DFT results

Compound; Symmetry; Theory; Remark; Result; experiment
As₄Ba₂Cr₃Ni; P1̄; DFT-r2SCAN; -; "largest atomic moment 3.25 μB; magnetisation 0.52 T; size of the spin polarisation at Fermi level 100 %; lead of parallel spins over the best other order 22 meV per magnetic atom"; -
MnNiS₂; Pna2₁; r2SCAN+rVV10; -; "largest atomic moment 4.00 μB; magnetisation 0.47 T; lead of parallel spins over the best other order 40 meV per magnetic atom"; -
Mn₇O₁₂Th; Im3̄; DFT-r2SCAN; -; "largest atomic moment 3.55 μB; magnetisation 1.61 T; size of the spin polarisation at Fermi level 100 %"; -
Pt2CoGa; I4/mmm; DFT-r2SCAN; -; "largest atomic moment 2.04 μB; magnetisation 0.46 T; size of the spin polarisation at Fermi level 6 %; lead of parallel spins over the best other order 67 meV per magnetic atom"; -
TlFeF4; P21/m; r2SCAN+U; -; "largest atomic moment 4.04 μB; magnetisation 0.00 T; lead of parallel spins over the best other order -97 meV per magnetic atom"; -
F₄FeH; Cc; r2SCAN+U; -; "largest atomic moment 4.07 μB; magnetisation 0.00 T; lead of parallel spins over the best other order -77.6 meV per magnetic atom"; -
CrCs₂Se₂; Ibam; DFT-PBE; -; "largest atomic moment 3.16 μB; magnetisation 0.00 T; lead of parallel spins over the best other order -39 meV per magnetic atom"; -
FeO₄P; P6₃; r2SCAN+U; -; "largest atomic moment 3.85 μB; magnetisation 0.00 T; lead of parallel spins over the best other order -18 meV per magnetic atom"; FeO4P (Pnma): ordered moment = 4.15 μB (for Fe, at 2 K, by neutron diffraction, on a powder)
CoK₃S₃; C2/m; DFT-r2SCAN; -; "largest atomic moment 2.56 μB; magnetisation 0.00 T; lead of parallel spins over the best other order -19 meV per magnetic atom"; -
Ba3Yb2O5Br; P4/mmm; r2SCAN+rVV10; the magnetic order is undecided; "largest atomic moment 0.50 μB; magnetisation 0.05 T; size of the spin polarisation at Fermi level 100 %; lead of parallel spins over the best other order 0.0 meV per magnetic atom"; -
Br₂Cu; I4̄2d; r2SCAN+rVV10; -; "largest atomic moment 0.43 μB; magnetisation 0.00 T; lead of parallel spins over the best other order -18.6 meV per magnetic atom"; Br2Cu (C2/m): ordered moment = 0.39 μB (for Cu, at 1.8 K, by neutron diffraction, on a powder)
FeO₄RuZn; Imma; r2SCAN+U; -; "largest atomic moment 3.96 μB; magnetisation 0.92 T; size of the spin polarisation at Fermi level 100 %; lead of parallel spins over the best other order 6 meV per magnetic atom"; -
L10 IrMn; P4/mmm; DFT-r2SCAN; -; "largest atomic moment 3.42 μB; magnetisation 0.00 T; size of the spin polarisation at Fermi level 0.0 %; lead of parallel spins over the best other order -184 meV per magnetic atom"; -
V6PdPt; Pm-3; DFT-r2SCAN; -; "largest atomic moment 0.81 μB; magnetisation 0.00 T; size of the spin polarisation at Fermi level 0.0 %; lead of parallel spins over the best other order -24 meV per magnetic atom"; -
CuF₆Fe; P2₁/c; DFT-r2SCAN; -; "largest atomic moment 3.90 μB; magnetisation 0.00 T; lead of parallel spins over the best other order -116 meV per magnetic atom"; -
FFe₆O₇; Cm; r2SCAN+U; -; "largest atomic moment 3.97 μB; magnetisation 0.68 T; lead of parallel spins over the best other order -137 meV per magnetic atom"; -
BiCl₃Gd₂O₃; Pmmn; DFT-PBE; -; "largest atomic moment 6.79 μB; magnetisation 0.00 T; lead of parallel spins over the best other order -3 meV per magnetic atom"; -
Cs2KOsO4(O2); Imm2; DFT-r2SCAN; -; "largest atomic moment 0.31 μB; magnetisation 0.00 T; lead of parallel spins over the best other order -3 meV per magnetic atom"; -
Cl₆LiMn₂Na; Pmn2₁; DFT-r2SCAN; -; "largest atomic moment 4.40 μB; magnetisation 0.00 T; lead of parallel spins over the best other order -32 meV per magnetic atom"; -
Tl2NiSbO5; P1; DFT-r2SCAN; -; "largest atomic moment 1.63 μB; magnetisation 0.00 T; lead of parallel spins over the best other order -1 meV per magnetic atom"; -
CaCr2O4; Fd-3m; r2SCAN+rVV10; -; "largest atomic moment 2.45 μB; magnetisation 0.00 T; lead of parallel spins over the best other order -2 meV per magnetic atom"; CaCr2O4 (Pnma): ordered moment = 2.88 μB (for Cr, 1.5 K, neutron powder diffraction)
Li2FeVO4; Cm; DFT-r2SCAN; -; "largest atomic moment 3.65 μB; magnetisation 0.00 T; lead of parallel spins over the best other order -184.1 meV per magnetic atom"; -
BrOV; Pmmn; r2SCAN+U; -; "largest atomic moment 1.53 μB; magnetisation 0.00 T; lead of parallel spins over the best other order -8 meV per magnetic atom"; -
As₂Cr₂Sr; I4/mmm; DFT-r2SCAN; -; "largest atomic moment 3.13 μB; magnetisation 0.00 T; size of the spin polarisation at Fermi level 0.0 %; lead of parallel spins over the best other order -246.1 meV per magnetic atom"; ordered moment = 1.9 μB (polycrystal, for Cr, 12 K, neutron powder diffraction)
Mn₂O₁₂S₃; R3; r2SCAN+rVV10; -; "largest atomic moment 4.23 μB; magnetisation 0.11 T; lead of parallel spins over the best other order -13 meV per magnetic atom"; -
NaO₈V₄; Pm; r2SCAN+U; -; "largest atomic moment 1.14 μB; magnetisation 0.00 T; lead of parallel spins over the best other order -20.8 meV per magnetic atom"; -
Gd₂Pd₂Pt₅; C2; DFT-r2SCAN; -; "largest atomic moment 7.04 μB; magnetisation 1.02 T; size of the spin polarisation at Fermi level 4 %; lead of parallel spins over the best other order 3 meV per magnetic atom"; -
Bi₃Cr₂Ga₃O₁₂; Ia3̄d; r2SCAN+U; -; "largest atomic moment 2.46 μB; magnetisation 0.00 T; lead of parallel spins over the best other order -2 meV per magnetic atom"; -
CaCoMnO₅; P1̄; PBE+U; -; "largest atomic moment 2.70 μB; magnetisation 0.00 T; lead of parallel spins over the best other order -18 meV per magnetic atom"; -
N₂NiW; P6₃/mmc; DFT-r2SCAN; -; "largest atomic moment 1.51 μB; magnetisation 0.00 T; size of the spin polarisation at Fermi level 0.0 %; lead of parallel spins over the best other order -31.8 meV per magnetic atom"; -
F₆NaV₂; P3̄1c; r2SCAN+U; -; "largest atomic moment 2.20 μB; magnetisation 0.54 T; lead of parallel spins over the best other order 9 meV per magnetic atom"; -
CuF₁₄Na₂V₂; P2₁; r2SCAN+U+rVV10; -; "largest atomic moment 0.73 μB; magnetisation 0.00 T; lead of parallel spins over the best other order -71 meV per magnetic atom"; -